According to r2SCAN meta-GGA, Hf₃Co₆B₃SiGe₂ (Fmm2, No. 42) has an E_f of -0.52 eV/atom. According to PET-OMAD-S (machine-learned potential), Sr3PbGe2Se8 (C2) has an E_f of -1.08 eV/atom. According to DFT (PBEsol), Y₂Co₃Ge (P6₃/mmc, No. 194) has an E_f of -0.41 eV/atom. According to rVV10, a nanosheet of NiI₃ (R3̄, No. 148) (1 layer) has an E_f of -0.37 eV/atom. According to DFT (PBEsol), MgBePb₂As₄ (I4̄, No. 82) has an E_f of -0.04 eV/atom. According to r2SCAN+D4, ordered Rb₀.₅K₀.₅Ba₂BiO₅ (C2/m, No. 12) has an E_f of -2.09 eV/atom. According to r2SCAN meta-GGA, K₅PtAuO₂ (P4/mmm, No. 123) has an E_f of -0.84 eV/atom. At the r2SCAN+D3(BJ) level, PdNb2Te6 (C2/m) shows an E_f of -0.47 eV/atom. According to r2SCAN meta-GGA, Zr₃Sc₅Fe₂Co₆ (C2, No. 5) has an E_f of -0.26 eV/atom. According to DFT (PBEsol), RhNi₃Al₄ (P4/mmm, No. 123) has an E_f of -0.77 eV/atom. According to HSE06+D3(BJ), a nanosheet of HfPt₄S₂Se₈ (Cm, No. 8) (1 layer) (remark: doubtful: it includes the strain energy of another functional's geometry) has an E_f of -0.49 eV/atom. At the HSE06 hybrid DFT level, SrYCuSe₃ (P2₁/m, No. 11) shows an E_f of -1.78 eV/atom. According to PET-OMat-S (machine-learned potential), SnZn₂HgS₄ (P4̄2m, No. 111) has an E_f of -0.42 eV/atom. At the HSE06 hybrid DFT level, ordered Hf₀.₅Zr₀.₅TiCN (C2/m, No. 12) (remark: doubtful: it includes the strain energy of another functional's geometry) shows an E_f of -1.38 eV/atom. According to r2SCAN meta-GGA, TaPd₃ (Pmmn, No. 59) has an E_f of -0.48 eV/atom. Experiment gives TaPd3 (I4/mmm) a formation enthalpy of -144.4 kJ/mol (direct synthesis calorimetry at 1473 K). At the DFT-LDA level, CdAs₂ (P4₁2₁2, No. 92) (remark: doubtful: it includes the strain energy of another functional's geometry) shows an E_f of 0.00 eV/atom. When CdAs2 (I4122) is measured, the formation enthalpy is -18 kJ/mol. At the rMS-RPBEl level, MoCo₃SiGe₃ (P1, No. 1) (remark: doubtful: it includes the strain energy of another functional's geometry) shows an E_f of -0.19 eV/atom. According to DFT-LDA, Ba₂MgH₆ (P3̄m1, No. 164) has an E_f of -0.61 eV/atom. At the DFT (PBEsol) level, La2YGa6 (R-3m) shows an E_f of -0.71 eV/atom. According to DFT (PBEsol), Cs2AcBiTe4 (P2/m) has an E_f of -1.02 eV/atom. According to DFT-LDA, Sc2Ge (P4/nmm) (remark: doubtful: it includes the strain energy of another functional's geometry) has an E_f of -0.73 eV/atom. According to PET-OMat-S (machine-learned potential), Co6AgCu7 (Amm2) has an E_f of 0.14 eV/atom. According to r2SCAN+rVV10, PtAgO₂ (C2/m, No. 12) has an E_f of -0.45 eV/atom. According to MACE-MPA-0 (machine-learned potential), Ni₂Pd₄Ge₃ (Amm2, No. 38) has an E_f of -0.39 eV/atom. At the GAM level, CaCu₃Ge₄O₁₂ (Im3̄, No. 204) shows an E_f of -1.18 eV/atom. At the SCAN+rVV10 level, Pb4SSe3 (Pmm2) (remark: doubtful: it includes the strain energy of another functional's geometry) shows an E_f of -0.57 eV/atom. At the rVV10 level, TaWMoSe₆ (Cm, No. 8) shows an E_f of -0.59 eV/atom. According to DFT (PBEsol), Ba₄HfRu₃O₁₂ (R3̄m, No. 166) has an E_f of -2.34 eV/atom. According to PET-MAD-S 1.6 (machine-learned potential), CaCuBi (P6̄2m, No. 189) has an E_f of -0.51 eV/atom. According to MACE-MPA-0 (machine-learned potential), ordered Hf₀.₅Zr₀.₅I₂Cl (C2, No. 5) (remark: doubtful: it includes the strain energy of another functional's geometry) has an E_f of -1.35 eV/atom. According to MACE-MPA-0 (machine-learned potential), Sc₂Hf₂N₃ (C2/m, No. 12) has an E_f of -1.67 eV/atom. At the DFT-LDA level, Y₃Ru₂Au (P4/mmm, No. 123) (remark: doubtful: it includes the strain energy of another functional's geometry) shows an E_f of -0.52 eV/atom.